Computed values

| Compound | Symmetry | System | experimental value | Functional | Calculated lowest direct bandgap [eV] |
|---|---|---|---|---|---|
| rhombohedral AlAsGaSb | R3m, #160 | pressurized to 3 GPa | - | TASK | 1.806 |
| rutile tin(IV) oxide | - | - | band gap 3.7 eV (n-type) | DFT-HSE06 | 2.271 |
| 2H-GeSi | - | - | - | HSE06@PBE | 1.037 |
| orthorhombic As$_{2}$B$_{5}$Sb$_{3}$ | Imm2, #44 | - | - | DFT (LDA) | 0.794 |
| γ-germanium(II) telluride | - | under +6.75% shear between [001] and [010] | - | rev-vdW-DF2 | 0.409 |
| trigonal MgGeN$_{2}$ (magnesium germanium nitride) | P3m1, #156 | - | MgGeN2 (Pna21): band gap 4.28 eV (film, optical transmittance) | PBE0 | 2.064 |
| S$_{2}$Se$_{4}$Sn$_{3}$ | - | freestanding sheet, uniaxial strain of +2% in the sheet plane, transverse to the shortest primitive vector, no Poisson relaxation | - | GLLB-SC | 2.090 |
| GaNbO4 | P-4m2 | - | - | DFT-HSE06 | 3.743 |
| tetragonal CdMg$_{2}$O$_{4}$Zn | P4/mmm, #123 | pressurized to 6 GPa | - | RPBE | 2.647 |
| hexagonal Pb$_{6}$S$_{5}$Se | P$\bar{6}$m2, #187 | - | - | DFT-HSE06 | 1.788 |
| orthorhombic MoSe$_{8}$W$_{3}$ | Pmm2, #25 | ε_[010] = +3.6%, uniaxial | - | DFT (LDA) | 1.067 |
| In2AlGaO6 | R3, #146 | - | - | r2SCAN0 | 5.198 |
| CaCrO4 | I41/amd | - | - | DFT-HSE06 | 3.598 |
| tetragonal WO$_{3}$ (tungstia) | P4/nmm, #129 | +1.6% biaxial strain parallel to (001), zero out-of-plane strain | unstrained WO3 (P21/c): smallest direct gap 3.5 eV (direct optical gap, photoelectrochemical) | HSE06@PBE | 2.181 |
| rock-salt AgCl | Fm-3m | - | smallest direct gap 5.15 eV | DFT-PBEsol | 2.850 |
| AsCd$_{2}$I | - | freestanding sheet | - | DFT-HSE06 | 1.016 |